Simulation summary

PBE+D3(BJ) predicts that hexagonal Ga2SeS [No. 186] (+1.5% isotropic strain within the (0001) plane) has a calculated bandgap of 0.88 eV.

PBE0 predicts that SrMgFeH6 [F-43m] has a calculated bandgap of 4.46 eV.

Experiment gives unstrained MoP (P-6m2) a band gap of 0 eV (a metal, no gap). PBE predicts that MoP [P-6m2] (-0.8% uniaxial strain along [11-20]) has a calculated bandgap of 0.00 eV.

As measured, Cu2O (Pn-3m) has a band gap of 2.1 eV (cuprite). GW (G₀W₀@PBE) gives cuprite (Cu2O) a calculated bandgap of 1.25 eV.

PBE predicts that tetragonal GeHf3O8 [No. 115] has a calculated bandgap of 4.58 eV.

PBEsol predicts that tetragonal CaAl2ZrO6 [No. 123] (lattice fixed to that of SrAl2ZrO6) has a calculated bandgap of 1.73 eV.

PBEsol gives mu-Nb7Co6 (uniaxial strain ε = -0.5% along [0001]) a calculated bandgap of 0.00 eV.

LDA predicts that AuGaO2 [P4mm] has a calculated bandgap of 0.00 eV.

In experiments on MnSi (P213), the band gap is 0 eV (a metal, no gap). vdW-DF-cx predicts that FeSi-type MnSi has a calculated bandgap of 0.00 eV.

PBE0@PBE gives tetragonal YLuAl2O6 [No. 121] (at p = 15 GPa) a calculated bandgap of 6.37 eV.

PBEsol predicts that rhombohedral Hf2Zr2C3N [No. 166] (+2.4% isotropic strain within the (0001) plane) has a calculated bandgap of 0.00 eV.

Measurements on unstrained CsCl (Pm-3m) find a band gap of 8.2 eV. PBE gives α-CsCl (+0.75% isotropic strain within the (110) plane) a calculated bandgap of 4.95 eV.

HSE06 predicts that a two-dimensional (2D) nanosheet of PbFI (-1.5% in-plane biaxial strain) has a calculated bandgap of 3.25 eV.

LDA predicts that a two-dimensional (2D) nanosheet of Ti2SSe3 (+1.5% in-plane uniaxial strain perpendicular to the shortest lattice vector) has a calculated bandgap of 0.00 eV.

Measurements on YNbO4 (C2/c) find an optical gap of 4.4 eV (luminescence excitation spectrum). GW (G₀W₀@PBE) gives tetragonal YNbO4 [No. 115] a calculated bandgap of 2.77 eV.

WC gives orthorhombic Al4PSb3 [No. 25] (+2% isotropic strain within the (001) plane) a calculated bandgap of 0.58 eV.